DFT results

compound & symmetry & case & observed & functional & cell volume per atom [Å3/atom] \\
\hline
Na$_{2}$ZnSiS$_{4}$ & #82 & - & - & optB88-vdW & 22.1 \\
NbZn$_{3}$Pt$_{4}$ & #139 & - & - & PET-OMat-S (machine-learned potential) & 15.3 \\
Ti6PdPt & Pm-3 & - & - & HISS & 15.8 \\
AgCu5 & R32 & - & - & r²SCAN+SOC & 12.5 \\
PbSi$_{3}$ & #115 & - & - & DFT (r2SCAN) & 24.3 \\
SrBeSbH & #156 & - & - & DFT (r2SCAN) & 19.3 \\
ordered Mg$_{0.2}$Zn$_{0.8}$Se & #119 & - & - & DFT-PBEsol & 23.1 \\
GaN & R3m & -1.6% biaxial strain in the (0001) plane & unstrained GaN (P63mc): volume 11.52 Å³/atom (diffraction) & DFT-PBEsol & 11.1 \\